Simulation summary

Within HSE06, monoclinic Li$_{3}$CrMo$_{2}$O$_{6}$ (C2/m) (remark: not the ground state; doubtful) is found to have a maximum local spin moment of 2.574 μB.
full-Heusler ScPd$_{2}$Sn was studied in r2SCAN, where its resistivity ρ at 300 K equals 50 μΩ·cm. When it is measured, the resistivity is 86.38 μΩ cm (polycrystal, 300 K, ac van der Pauw four-probe).